We ran r2SCAN+rVV10 on ThPt5 [P6/mmm] and found that its magnetic moment per atom is 0.0 μ_B/atom.

We ran r2SCAN+rVV10 on Ca3SiO [No. 221] and found that its mean atomic volume is 21 A^3/atom. Measurements on Ca3SiO (Pnma) find a volume of 20.98 Å³/atom (diffraction).

When the (111) surface plane of AcPaO4 [No. 36] is calculated with r2SCAN+rVV10, the surface energy σ is 1.2 J/m^2.

We ran r2SCAN+rVV10 on CaYbNi4 [No. 216] and found that its formation enthalpy is -0.2 eV atom⁻¹.

When beryllium-doped GaAs with a dopant concentration of 10^19.6 cm⁻³, grown at 850 °C and anion share 0.58 is calculated with our DFT code (r2SCAN), the log₁₀(p/cm⁻³) is 19.60, the acceptor ionization energy is 0.0202 eV, the base-10 logarithm of the equilibrium solubility in cm⁻³ is 20.75 and the supersaturation Δμ is -0.640 eV.

When CsZr2As3 [No. 164] (face: (0 0 1)) is calculated with a learned potential, on slabs that it relaxed and DFT didn't, the Wulff-averaged surface energy from slabs optimized by a machine learning interatomic potential without DFT relaxation is 0.65 J/m^2, the area fraction of the dominant facet family in the Wulff shape (MLIP-relaxed slabs, no DFT relaxation) is 33 %, the Wulff shape flatness (MLIP-relaxed slabs, no DFT relaxation) is 1.36, the elongation of the equilibrium crystal shape from slabs relaxed with a machine-learned potential rather than DFT is 1, the Wulff shape sphericity (MLIP-relaxed slabs, no DFT relaxation) is 0.89 and the relative area of the {001} form in the equilibrium morphology (slabs optimised with a machine-learning force field, not by DFT) is 27 %.

When Y3CNF2 [No. 10] is calculated with r2SCAN, the mean atomic volume is 15 A^3/atom.

When BaTa2O3(AsO4)2 [No. 155] is calculated with r2SCAN, the ε_elec from r2SCAN is 3.67.

When the HO–Si–O–Si–H surface dimer is calculated with Quantum ESPRESSO (PBE, equivalent core), the O 1s core-level shift is 0.36 eV, the ΔE_B(Si 2p) of the left atom is 1.85 eV and the Si 2p chemical shift for the right-hand atom is 1.23 eV.

When Ca2PbF8 [No. 12] is calculated with HSE06, the calculated E_g^dir is 4.78 eV.

We ran r2SCAN+rVV10 on Ca3O2(OH)2 [No. 166] and found that its magnetic moment per atom is 0.0 μ_B/atom.

When Na3LiMo2O8 [C2/c] is calculated with DD-r2SCANH with spin-orbit coupling, the calculated E_g is 7.8 eV.

We ran r2SCAN+rVV10 on CsSiN2H [No. 63] and found that its calculated E_g is 0.0 eV.

We ran optB86b-vdW on Ga2Al3Ge3Te4 [No. 31] and found that its formation enthalpy is -0.2 eV atom⁻¹.

We ran r2SCAN on Zr3Cu4Ge4 [Immm] and found that its magnetic moment per atom is 0.0 μ_B/atom.

When KNaMoO4 [Pnma] is calculated with G0W0@r2SCAN (with r2SCAN's spin-orbit coupling added), the calculated spin-orbit-corrected G0W0 minimum direct gap is 7.70 eV and the calculated minimum direct gap minus fundamental gap from G0W0 with spin-orbit coupling is 0.00 eV.

We ran VASP (PBEsol with hybrid band edges) on SnS, doped with 10^19.63 cm⁻³ Na, grown at 700 °C with anion share 0.1 and found that its log₁₀(p/cm⁻³) is 19.63, its log10 of the compensating charge concentration in cm⁻³ is 17.39, its base-10 logarithm of the equilibrium solubility in cm⁻³ is 20.34 and its supersaturation Δμ is -0.291 eV.

When La3Cu4Ge4 [No. 71] is calculated with r2SCAN, the formation enthalpy is -0.6 eV atom⁻¹.

We ran r2SCAN on the (015) surface of PdPtAg [Imm2] and found that its surface energy σ is 1.4 J/m^2.

When Ti3Nb2Ge3 [No. 193] is calculated with LDA, the mean atomic volume is 16 A^3/atom.

We ran r2SCAN on the (10-10) surface plane of SrCuSb [No. 194] and found that its surface energy σ is 0.7 J/m^2.

We ran r2SCAN+rVV10 on SrGaSiH [No. 156] and found that its formation enthalpy is -0.5 eV atom⁻¹.

We ran r2SCAN+rVV10 on LaPt3S4 [No. 223] and found that its magnetic moment per atom is 0.0 μ_B/atom.

We ran r2SCAN on D023-ZrGa3 [I4/mmm] and found that its mean atomic volume is 17 A^3/atom.

We ran PBE on LaAuBi [No. 194] and found that its ρ is 10.64 g/cm³, its energy above the convex hull of competing phases is 147 meV atom⁻¹, its cohesive energy of the solid is 3.98 eV atom⁻¹ and its total DOS at the Fermi energy is 0.88 per eV per atom.

We ran r2SCAN+D4 on wurtzite ZnTe [P63mc] and found that its magnetic moment per atom is 0.0 μ_B/atom.

We ran r2SCAN on Li3AlSe3 [No. 1] and found that its ρ is 3.20 g/cm³, its energy above the convex hull of competing phases is 30 meV atom⁻¹ and its cohesive energy of the solid is 3.58 eV atom⁻¹.

We ran PBEsol on Ba4Al5 [P63/mmc] and found that its formation enthalpy is -0.3 eV atom⁻¹.

When TiCl2 (titanium(II) chloride) [No. 166] is calculated with HSE06+D3, the maximum atomic magnetic moment μ_max is 1.04 Bohr magnetons and the saturation magnetisation μ_0M_s is 0.00 T.

When Ba2CrO5 [C2/m] is calculated with r2SCAN, the formation enthalpy is -2.6 eV atom⁻¹.

When CaThAsI3 [No. 11] is calculated with r2SCAN+rVV10, the ρ is 5.55 g/cm³, the energy above the convex hull of competing phases is 111 meV atom⁻¹ and the cohesive energy of the solid is 4.23 eV atom⁻¹.

When 1T-lithium titanium disulfide [No. 164] is calculated with r2SCAN+rVV10, the mean atomic volume is 16 A^3/atom. When it is measured, the volume is 16.03 Å³/atom (diffraction).